compound	symmetry	case	theory	remark	result	experiment
layered perovskite O$_4$Sr$_2$Ti	-	-	r2SCAN meta-GGA	-	cell volume per atom 13.7 Å3/atom	volume 13.58 Å³/atom (diffraction)
Cs$_2$O$_6$PdTe	P$\bar{3}$m1	-	DFT (PBEsol)	-	Voigt–Reuss–Hill shear modulus 13.44 GPa; aggregate Young's modulus Y (VRH) 35.72 GPa; C11 40.55 GPa; C12 17.90 GPa; C13 7.50 GPa	-
L12 Ag$_3$In	-	under uniaxial strain of +1.2% in the [111] direction	DFT (PBEsol)	-	density of states within about 0.2 eV of the Fermi energy 0.290 states/eV per atom; mean Fermi velocity ⟨v$_F$⟩ 12.56 10⁵ m/s; E$_{strain}$ 1.047 meV per atom; uniaxial stress (+ tensile, − compressive) 1.495 GPa	-
C$_5$H$_6$IN$_3$O$_2$	P2$_1$2$_1$2$_1$	at a pressure of 2 GPa	r2SCAN+D3(BJ)	doubtful	hole eff. mass (directional harmonic avg.) 5.200 m_e	-
Ge$_4$PbSi$_{10}$Sn	Amm2	-0.75% (010) biaxial strain	r2SCANh	-	calculated E$_g$ 0.98 eV	-
LuPo	Fm-3m	-	WC	-	density of states within about 0.2 eV of the Fermi energy 0.680 states/eV per atom; mean Fermi velocity ⟨v$_F$⟩ 6.848 10⁵ m/s	-
AgAlS$_2$	P3m1	under uniaxial strain of -1% in the [11$\bar{2}$0] direction	AM05	-	E$_{strain}$ 0.637 meV per atom; uniaxial stress (+ tensile, − compressive) -1.101 GPa	-
F$_6$NNbO$_2$	C2/m	at a pressure of 1 GPa	HSE06+D3	-	b lattice parameter 6.071 Å; ρ 3.110 g/cm3; mean distance to the closest neighbouring atom 1.661 Å	-
Rb2Na2AuBr2Cl	P2/m	-	DFT (PBEsol)	-	electron effective mass 0.45 m_e	-
InAl5As5Sb	Cm	-	WC	-	calculated E$_g$ 0.91 eV	-
Co$_2$FeNi$_9$	P4/mmm	at a pressure of 8 GPa	r2SCAN meta-GGA	-	calculated E$_g$ 0.00 eV	-
Al$_3$Ir$_2$Mn	P4/mmm	-1.2% (110) biaxial strain	r2SCAN meta-GGA	-	density of states within about 0.2 eV of the Fermi energy 0.287 states/eV per atom; spin polarization near E$_F$ -8.94 %; max. atomic spin moment m$_s$ 2.912 Bohr magnetons	-